Simulation summary

We ran PET-OMat-S (machine-learned potential) on diamond (C) (+0.8% biaxial strain in the (001) plane) and found that its mean lattice thermal conductivity at 300 K is 2042 W/(m K), its lattice thermal conductivity across the c axis at 300 K is 2049 W/(m K), its lattice thermal conductivity along the c axis at 300 K is 2027 W/(m K) and its mean lattice thermal conductivity at 300 K with a single isotope of each element is 2905 W/(m K). As measured, unstrained C (Fd-3m) has a thermal conductivity of 2200 W/(m K) (300 K). As measured, unstrained C (diamond, Fd-3m) has a thermal conductivity of 2000 W/(m K) (type I) and a thermal conductivity of 2000 W/(m K) (293 K).
When rock-salt KF is calculated with PW91, the calculated band gap is 6.05 eV. As measured, it has a band gap of 10.9 eV (rocksalt, 80 K, direct, Γ15(3/2)-Γ1 interband threshold, optical absorption).